With MS2, we obtain for ordered Hg0.5Mg0.5Se (space group P3m1) (P3m1 ordering, 25% unlike pairs) (remark: doubtful: it includes the strain energy of another functional's geometry) a formation energy of -0.76 eV/atom.
Experiment gives Cu (Fm-3m) a shear modulus of 48 GPa (fcc), a Young's modulus of 117 GPa (hard temper), a C11 of 176.2 GPa (single crystal, extrapolated to 0 K), a C12 of 123 GPa (fcc, single crystal, 298 K) and a C44 of 75.3 GPa (cubic, single crystal, 298 K, adiabatic). Calculations on Cu (space group Fm-3m) with SevenNet-l3i5 (machine-learned potential) yield a shear modulus (Hill average) of 40.25 GPa, a Young's modulus (Hill average) of 111.2 GPa, an elastic constant C11 of 182.6 GPa, an elastic constant C12 of 141.7 GPa and an elastic constant C44 of 63.26 GPa.
Calculations on La2Ru3Fe3Si4 (space group P2/m) with MACE-MPA-0 (machine-learned potential) yield a formation energy of -0.55 eV/atom.
Calculations on AuSbTe2 (space group R-3m) with MACE-MPA-0 (machine-learned potential) (remark: without LO-TO splitting) yield a highest zone-center phonon of 121 cm-1.
With PBE, we obtain for SnSiO4 (space group C2) (+3% biaxial strain in the (100) plane, other dimensions held) a theoretical smallest direct gap of 2.749 eV.
Calculations on ScInO3 (space group R3c) (-0.5% biaxial strain in the (10-10) plane) with PBEsol yield a lowest optical phonon at the zone centre (negative if imaginary) of 140.2 cm⁻¹.
Calculations on Ti2Si (space group R-3m) with PBE yield a volume of 17.4 Å³/atom.
Experiment gives AlTaO4 (C2/m) a volume of 11.73 Å³/atom (diffraction). Calculations on aluminum tantalate (space group P1) with r2SCAN yield a volume of 12.5 Å³/atom.
With LDA (VWN), we obtain for spinel magnesium thiochromite a magnetic moment of 0.86 μB/atom.
With SevenNet-0 (machine-learned potential), we obtain for Pb4C3Ge (space group Cm) (remark: without LO-TO splitting) a highest zone-center phonon of 1398 cm-1.
Calculations on Al2PAs (space group R3m) (-1.2% biaxial strain in the (0001) plane) with WC yield a theoretical band gap of 1.14 eV.
Calculations on a sheet of titanium(III) oxychloride (strained -2.4% along both in-plane axes) with LDA yield a work function of 5.28 eV.
Calculations on CaPbTi2O6 (space group P4/mmm) with LDA yield a formation energy of -3.10 eV/atom.
Calculations on InY2AlN4 (space group P3m1) (+1% biaxial strain in the (0001) plane) with CHGNet 0.3.0 (machine-learned potential) yield an energy relative to the unstrained cell of 1.349 meV/atom and a mean in-plane stress, positive in tension of 1.167 GPa.
With PBEsol, we obtain for EuGeN2 (space group P3m1) (on the lattice of EuSiN2) a mean distance to the nearest neighbour of 1.926 Å and a mean distance from the Ge site to its first shell of neighbours of 1.770 Å.
With PBEsol, we obtain for Ge3Si (space group P3m1) (+3.6% shear strain between [1-100] and [0001]) (remark: without LO-TO splitting) a highest zone-center phonon of 395 cm-1.
With RPBE, we obtain for Ag3Cu9Sn4 (space group Pm) (+1.5% uniaxial strain along [001]) (remark: doubtful) a density of states within about 0.4 eV of the Fermi level of 0.267 states/eV per atom and an energy relative to the unstrained cell of 0.817 meV/atom.
Calculations on AlInAsSb (space group P3m1) with HSE06 yield a theoretical band gap of 0.70 eV.
With MACE-MPA-0 (machine-learned potential), we obtain for ZrTiSi2 (space group Pmm2) (at 15 GPa) (remark: doubtful: it relaxed to a cell whose proportions differ from the given one's by over 8%) a volume of 14.5 Å³/atom.
Calculations on GaV3Ta3Ge (space group R3) (at 20 gigapascals) with PBEsol yield a density of states within about 0.2 eV of the Fermi level of 1.425 states/eV per atom.
With PBEsol, we obtain for GaAlIn4As2Sb4 (space group Cm) (under biaxial strain of +0.5% in the (010) plane) an energy relative to the unstrained cell of 0.433 meV/atom and a mean in-plane stress, positive in tension of 0.475 GPa.
With PBEsol, we obtain for GaIn2Sb3 (space group Imm2) a volume of 32.5 Å³/atom.
Calculations on aluminum chloride (space group C2/m) (under biaxial strain of -1.5% in the (001) plane) with PBE+D3(BJ) yield a longest distance from Cl to its first shell of neighbours of 2.320 Å and a strain normal to the (001) plane of 0.400 %.
Calculations on SnPbS2 (space group P-1) with PET-OMAD-S (machine-learned potential) (remark: doubtful: it includes the strain energy of another functional's geometry) yield an energy relative to the Pmc21 order of 2.890 meV/atom.